DFT results

| crystal | space group | system | experiment | functional | remark | result |
|---|---|---|---|---|---|---|
| monoclinic AuLaO3 | P21/m | - | - | r2SCAN meta-GGA | - | harmonic average of the effective mass of holes over crystal directions 1.893 m_0 |
| HfMo11Ge4 | Immm | close pair | - | DFT (PBEsol) | - | DOS within ~0.4 eV of EF 0.485 states/eV per atom |
| tetragonal BCu2InSe4 | I-4 | Br_Se, 1 in 20 | - | r²SCAN+D3(BJ)-ATM | - | total spin moment ms of the cell 0.926 Bohr magnetons; max. atomic spin moment ms 0.312 Bohr magnetons |
| trigonal Al3Au2CuHf3 | P31m | neutral Al_Hf, 27-atom cell | - | r²SCAN-L | - | DOS within ~0.4 eV of EF 0.425 states/eV per atom |
| Pt5Zn6 | Immm | neutral Zn vacancy (13-fold site), 33-atom cell, Zn-rich | - | DFT (PBEsol) | - | formation enthalpy 1.7 eV |
| Sn2SiGe2 | C2/m | - | - | PET-OMAD-S (machine-learned potential) | - | lowest zone-center optical phonon frequency (negative if imaginary) 69.49 cm-1 |
| Ti5Si3 | P63/mcm | Fe substituting for Si, 1 in 12 | - | DFT (PBEsol) | - | energy of substitution 2.3 eV |
| cubic AuCo3N | Pm-3m | neutral V_Au, 35-atom cell | - | r2SCAN meta-GGA | - | average outward relaxation of the first-neighbor shell around the defect -0.016 Å; largest host-atom relaxation distance 0.023 Å |
| monoclinic AsS2Sb2 | C2/m | - | - | HISS+SOC | - | theoretical largest energy gap near the Fermi level 0.783 eV; theoretical gap between the highest occupied and lowest unoccupied levels 0.783 eV |
| tetragonal HfInPd2 | P4/mmm | neutral Hf_Pd, 32-atom cell, from the pure elements | - | DFT (PBEsol) | - | formation enthalpy 1.4 eV |
| cubic CoCrTi2 | Fm-3m | (110) face, 8.4 Å film | - | vdW-DF-C09 | doubtful: it includes the strain energy of another functional's geometry | γ_surf 2.9 J/m² |
| AgIn | - | (100) film, about 13 Å thick (on the ordered crystal's own axes) | - | DFT-LDA | - | DOS within ~0.2 eV of EF 0.355 states/eV per atom |
| hexagonal CoSb3Zr5 | P63/mcm | - | - | HSE12s | - | DOS within ~0.4 eV of EF 0.553 states/eV per atom |
| tetragonal F2O3Sr2Ti | P4/nmm | - | band gap = 3.36 eV (powder, 295 K, diffuse reflectance) | AK13 | - | theoretical largest energy gap near the Fermi level 2.710 eV; theoretical gap between the highest occupied and lowest unoccupied levels 2.710 eV |
| tetragonal Cu2NiRh | I-4m2 | (100) face, 3.6 Å film | - | HSE06 hybrid DFT | - | theoretical bandgap energy 0.0 eV |
| monoclinic Cu2Si2Sm | C2/m | Ge_Si, 1 in 12 | - | DFT (PBEsol) | - | energy of substitution 0.2 eV |
| Ta3CN2 | P-6m2 | - | - | OFR2 | - | DOS within ~0.4 eV of EF 0.385 states/eV per atom |
| PtAg3 | I4/mmm | Au substituting for Ag (site 1 of 2), 1 in 24 | - | TM | - | DOS within ~0.4 eV of EF 0.299 states/eV per atom |
| orthorhombic Ge5La | Immm | neutral O_i, 24-atom cell | - | r2SCAN meta-GGA | - | DOS within ~0.4 eV of EF 0.376 states/eV per atom |
| orthorhombic CGe7Si8 | Pmm2 | neutral V_Si (site 2 of 6), 32-atom cell, from the pure elements | - | r2SCAN meta-GGA | - | formation enthalpy 2.5 eV |
| tetragonal CsIn2KPb2 | P4mm | - | - | HSE06 hybrid DFT | doubtful | DOS within ~0.4 eV of EF 0.163 states/eV per atom |
| tetragonal Ba2Bi2Sn | P4/mbm | (100) face, 12.6 Å film | - | HSE06 hybrid DFT | doubtful | E_vac − EF 2.9 eV |
| BaSrCd2Hg2 | Imm2 | - | - | r2SCAN meta-GGA | - | ΔHf -0.4 eV per atom |
| tetragonal AgCl2Li | I-42d | Se_Cl, 1 in 16 | - | DFT-LDA | doubtful: it includes the strain energy of another functional's geometry | energy of substitution 2.1 eV |